{"compound": "β-cristobalite SiO2", "space_group": "I-42d", "system": "+2% (001) biaxial strain, out-of-plane dimension fixed", "method": "HSE06@PBE", "calculated smallest direct gap [eV]": 7.481, "measured": "unstrained SiO2 (P42/mnm): optical gap 8.75 eV (single crystal, 290 K, optical absorption threshold)"}
{"compound": "rhombohedral TaVWC2", "space_group": "R3m", "method": "r2SCAN", "lowest optical phonon at the zone centre (negative if imaginary) [cm⁻¹]": 96.52}